Calculated properties

formula & symmetry & system & experiment & theory & remark & result \\
\hline
CaMgSi & Pnma & (001) surface, 4.1 Å film & - & DFT (PBE) & doubtful: it includes the strain energy of another functional's geometry & surface energy 0.78 J m⁻² \\
zincblende GaSb & - & (110)-oriented surface, 4.4 Å thick film & - & TPSS & doubtful: it includes the strain energy of another functional's geometry & surface energy 0.36 J m⁻² \\
monoclinic ZrPt3Si4 & No. 6 & substitutional niobium on the zirconium site (NbZr), 1 in every 4, with -3% equibiaxial strain parallel to (001) in the ordered crystal's frame & - & PET-MAD-S 1.6 (machine-learned potential) & - & energy of substitution -0.03 eV \\
monoclinic ZrO2 & P21/c & - & volume = 11.72 Å³/atom (diffraction) & DFT (PBE) & - & average volume per atom 12.0 Å3/atom \\
orthorhombic ordered Hf0.5Zr0.5Si & No. 26 & (010)-oriented surface, 15.7 Å thick film & - & DFT (PBEsol) & - & WF 3.94 eV \\
orthorhombic Ta3Hf3Ti2Si8 & No. 25 & - & - & DFT (PBE) & doubtful: the cell and its end members may not have kept one structure & enthalpy of mixing ΔH_mix from the Pmm2 end members Ta3Ti5Si8 and Ta3Hf5Si8 6.969 meV per atom \\
tetragonal GdCuAs2 & No. 129 & (100)-oriented surface, 5.9 Å thick film & - & DFT (PBE) & - & total magnetic moment per atom 1.74 Bohr magnetons per atom \\
CoFe & R-3m & (10-10) surface, 5.0 Å film & - & MACE-MPA-0 (machine-learned potential) & - & surface energy 2.29 J m⁻² \\
monoclinic HfVS4 & No. 12 & - & - & r²SCAN+D3(BJ) & - & mean density of states in a window of roughly ±0.2 eV centred on E_F 0.321 states/eV per atom; degree of spin polarisation around E_F 88.80 %; largest single-site spin moment (m_max) 1.129 μB \\
rhombohedral Sb & - & (0001)-oriented surface, 14.7 Å thick film & - & PBEsol+SOC & doubtful & mean density of states in a window of roughly ±0.2 eV centred on E_F 0.128 states/eV per atom \\
trigonal ordered W0.25Mo0.75N & No. 164 & - & - & DFT-LDA & - & a 2.821 Å; c 11.31 Å \\
hexagonal Mn3Sn & No. 194 & (0001)-oriented surface, 8.5 Å thick film & - & r2SCAN meta-GGA & - & mean density of states in a window of roughly ±0.2 eV centred on E_F 0.874 states/eV per atom; degree of spin polarisation around E_F -43.07 %; largest single-site spin moment (m_max) 3.613 μB \\
Zr2CS MAX phase & - & - & - & DFT (PBE) & - & formation energy from the elements -1.43 eV per atom \\
rhombohedral ordered Mg0.5Zn0.5O & No. 166 & (11-20)-oriented surface, 4.5 Å thick film & Mg0.5Zn0.5O (alloy, P63mc): band gap = 4.5 eV (film) & PBE0@PBE & - & calculated VBM–CBM gap 2.66 eV \\
low cristobalite (SiO2) & - & (001)-oriented surface, 15.5 Å thick film & SiO2 (amorphous): ionisation energy = 9.4 eV & PBE+D3 & - & ionisation energy 7.85 eV \\
tetragonal NiO2 & No. 87 & (110)-oriented surface, 13.3 Å thick film & - & DFT (PBEsol) & - & surface energy 0.79 J m⁻² \\
orthorhombic Bi2Se3 & No. 62 & (100)-oriented surface, 17.5 Å thick film & bulk Bi2Se3 (phase not stated): band gap = 0.3 eV (approximate value) & DFT (PBE) & - & calculated VBM–CBM gap 0.95 eV \\
monoclinic ordered In0.25Ga0.25Al0.5N & No. 6 & - & - & PW91 & doubtful: it includes the strain energy of another functional's geometry & enthalpy of mixing ΔH_mix from the Pmn21 end members InAlN2 and GaAlN2 19.52 meV per atom \\
orthorhombic MgCuAl2 & No. 63 & (001)-oriented surface, 14.1 Å thick film & - & DFT (PBEsol) & - & surface energy 1.57 J m⁻² \\
rhombohedral LaYGeI2 & No. 160 & two-dimensional structure, 1 ML & - & HSE06 hybrid DFT & - & calculated VBM–CBM gap 0.67 eV \\
monoclinic MgGeO3 & No. 12 & neutral missing oxygen atom (VO) (next to 3 Ge and 1 Mg), 30-atom simulation cell & undoped MgGeO3 (Pbca): optical gap = 5.68 eV (polycrystal, 295 K, diffuse reflectance) & HSE06@PBE & - & calculated width of the largest electronic gap close to E_F 3.961 eV; calculated E_gap (HOMO-LUMO) 3.961 eV \\
cubic ordered AlSb0.75As0.25 & No. 215 & - & - & DFT (PBE) & doubtful: the k-mesh, or the interpolation on it, may be too coarse & static dielectric constant 13.5 \\
BiInSe3 & - & two-dimensional structure & - & DFT (PBE) & - & ionisation energy 5.78 eV \\
monoclinic ordered SnS0.5Se1.5 & No. 8 & two-dimensional structure, 1 ML & - & TPSS & doubtful & E_vac − E_CBM 5.17 eV \\